monoclinic Zr₂CoRuSi₂ [#12] by DFT-PBEsol -> calculated electronic band gap 0.00 eV
Hf2VS6 [R-3], +3% biaxial strain in the (0001) plane by rMGGAC -> highest spin moment of any atom 1.135 μB
rhombohedral V₂S₃ [#167] by DFT-PBEsol -> E_f -1.03 eV atom⁻¹
tetragonal NbSiSe [#129] by PET-MAD-S 1.6 (machine-learned potential) (remark: doubtful: it includes the strain energy of another functional's geometry) -> E_f -0.78 eV atom⁻¹
InGaS3 [Cmc21], +2.4% biaxial strain in the (010) plane by rev-vdW-DF2 -> calculated Eg (direct) 1.249 eV; vs measured: unstrained InGaS3 (P61): band gap 2.73 eV (imaging spectroscopic ellipsometry)
Ta2Mn3Al [Cmmm] by SCAN+rVV10 -> DOS within ~0.2 eV of EF 0.461 states/eV per atom, spin polarisation in the vicinity of the Fermi level -81.29 %, highest spin moment of any atom 1.037 μB
tetragonal In₂ScAl₂N₅ [#119] by PET-OMAD-S (machine-learned potential) -> GH 64.75 GPa, polycrystalline Young's modulus (Hill) 170.8 GPa, C11 271.6 GPa, C12 73.31 GPa, C13 131.2 GPa, C33 203.9 GPa
orthorhombic TiVO₄ [#31] by PBEsol+DMFT -> maximum dynamically screened moment of a d shell in the paramagnetic state 0.772 μB, maximum instantaneous local moment of a d shell 1.582 μB, effective mass enhancement 2.323
Ga4AlAs2Sb3 [Imm2] by PET-OMAD-S (machine-learned potential) -> Debye temperature derived from elastic moduli 272.2 K
cubic MgTaCu₄ [#216], biaxially strained by +1.5% in the (001) plane by PET-MAD-S 1.6 (machine-learned potential) -> ΔE vs. the undeformed cell 3.149 meV/atom, mean in-plane stress σ∥ (positive = tensile) 2.457 GPa
orthorhombic MnFe₂ [#63] by hybrid DFT (HSE06) -> calculated electronic band gap 0.00 eV
trigonal Sr₂In₆Sn [#164] by DFT (r2SCAN) -> GH 17.77 GPa, polycrystalline Young's modulus (Hill) 46.60 GPa, C11 65.41 GPa, C12 29.63 GPa, C13 28.13 GPa, C33 68.28 GPa